Computed values

| Formula | Symmetry | Case | Theory | Remark | Result | lab value |
|---|---|---|---|---|---|---|
| PtCa3Sr | Pm-3m | - | PBEsol | without LO-TO splitting | top zone-centre optical mode 209 cm⁻¹ | - |
| ZnMg2O3 | C2/c | - | HSE06 | - | calculated VBM–CBM gap 4.52 eV | - |
| NbBSe | R-3m | +0.75% uniaxial strain along [1-100] | r²SCAN+D3(BJ) | - | density of states N(E) averaged over approximately E_F ± 0.2 eV 0.203 states/eV per atom; E_strained − E_unstrained 0.723 meV atom⁻¹; stress along the uniaxial loading direction (positive for tension) 1.989 GPa | - |
| ScCu4Cd | F-43m | - | r2SCAN | - | average volume per atom 14.2 Å³ per atom | - |
| VIr3 | Pm-3m | at 6 GPa | BEEF-vdW | - | average volume per atom 13.9 Å³ per atom | VIr3 (Pm-3m) at ambient pressure: volume 13.85 Å³/atom (diffraction) |
| Heusler GaCo2Ti | - | under biaxial strain of +4.5% in the (001) plane | SevenNet-l3i5 (machine-learned potential) | - | softest optical mode frequency at q = 0 (negative if unstable) 125.2 cm⁻¹ | - |
| BaZrPt | P4/nmm | - | MACE-MPA-0 (machine-learned potential) | - | VRH shear modulus G 17.82 GPa; Hill-averaged Young's modulus 46.27 GPa; C11 98.64 GPa; C12 31.38 GPa; C13 27.87 GPa; C33 32.09 GPa | - |
| FeMn4 | I4/m | on the lattice of FeNi4 | r2SCAN | doubtful; without LO-TO splitting | top zone-centre optical mode 497 cm⁻¹ | - |
| FeRhCoSi | F-43m | - | HSE06 | doubtful: the cell is unstable against strain in DFT | VRH shear modulus G 100.1 GPa; Hill-averaged Young's modulus 259.4 GPa; C11 311.9 GPa; C12 162.1 GPa; C44 121.5 GPa; ν_VRH 0.296 | - |
| AgFrF5 | C2/m | under biaxial strain of -1% in the (010) plane | PBEsol | - | average volume per atom 18.3 Å³ per atom | - |
| CuMoTi | P4/nmm | - | LAK | doubtful: it includes the strain energy of another functional's geometry | enthalpy of formation -0.12 eV/atom | - |
| Zn3MgS3Te | P3m1 | - | LDA | - | average volume per atom 21.8 Å³ per atom | - |
| NiSnSb | F-43m | - | PET-OMat-S (machine-learned potential) | - | softest optical mode frequency at q = 0 (negative if unstable) 121.0 cm⁻¹ | - |
| LaScPt2Ga2 | P-3m1 | - | PET-MAD-S 1.6 (machine-learned potential) | without LO-TO splitting | top zone-centre optical mode 215 cm⁻¹ | - |
| Al2Ca3Te6 | R3 | (0001)-plane biaxial strain: -3%, cell clamped out of plane | PBEsol | without LO-TO splitting | top zone-centre optical mode 342 cm⁻¹ | - |
| Ga2In2STe3 | P3m1 | under biaxial strain of -3% in the (0001) plane | rVV10 | - | softest optical mode frequency at q = 0 (negative if unstable) 16.71 cm⁻¹ | - |
| Al5Ni4Co | P4/mmm | - | HSE06 | - | calculated VBM–CBM gap 0.00 eV | - |
| Zn2SiO4 | I-42m | +1% uniaxial strain along [001], other dimensions held | r2SCAN | - | E_strained − E_unstrained 0.416 meV atom⁻¹; stress along the uniaxial loading direction (positive for tension) 1.351 GPa | - |
| TaRuAs | F-43m | - | PET-MAD-S 1.6+D3(BJ) (machine-learned potential) | - | softest optical mode frequency at q = 0 (negative if unstable) 187.9 cm⁻¹ | - |
| GaNaFr2Cl5F | I4mm | +3.6% shear, axes [110] and [001] | HSE06+BSE | - | exciton binding energy (lowest direct state) 0.921 eV; lowest optically allowed excitonic transition energy 3.522 eV; BSE refractive index at 589 nm 1.872 | - |
| Cd3Mg2S5 | Imm2 | under biaxial strain of +2% in the (100) plane | r2SCAN | - | E_strained − E_unstrained 5.701 meV atom⁻¹; average of the two in-plane principal stresses (tension taken as positive) 1.888 GPa | - |
| α-Li2O | - | uniaxial [110] strain of +1.6% | PBEsol | - | E_strained − E_unstrained 0.912 meV atom⁻¹; stress along the uniaxial loading direction (positive for tension) 2.382 GPa | - |
| CdZn5S4Se2 | P3m1 | +3.38% shear strain between [11-20] and [1-100] | r2SCAN | without LO-TO splitting | top zone-centre optical mode 335 cm⁻¹ | - |
| Sr4PbS5 | I4/mmm | - | DD-RSH-CAM | - | calculated VBM–CBM gap 2.28 eV | - |
| SnPb7S8 | Fm-3m | - | r²SCAN0 | - | calculated VBM–CBM gap 1.12 eV | - |
| Tl4LiF5 | I4/m | - | PBEsol | - | θ_D^el 150.7 K | - |
| TaTiMo4 | P-3m1 | - | AM05 | doubtful: it includes the strain energy of another functional's geometry | enthalpy of formation -0.12 eV/atom | - |
| PbB2HfSe6 | R-3 | - | MS-B86bl | - | enthalpy of formation -0.40 eV/atom | - |
| Ba4Mg2PdAuSn4 | Imm2 | - | r2SCAN | - | softest optical mode frequency at q = 0 (negative if unstable) 43.66 cm⁻¹ | - |
| CoAgS2 | R-3m | - | MVS | - | calculated VBM–CBM gap 0.49 eV | - |
| Zn2ScLa | Fm-3m | - | TPSS | - | calculated VBM–CBM gap 0.00 eV | - |
| Mo2Nb3HfN6 | P3m1 | - | PET-OMAD-S (machine-learned potential) | - | VRH shear modulus G 149.7 GPa; Hill-averaged Young's modulus 384.8 GPa; C11 483.1 GPa; C12 203.3 GPa; C13 205.3 GPa; C33 501.5 GPa | - |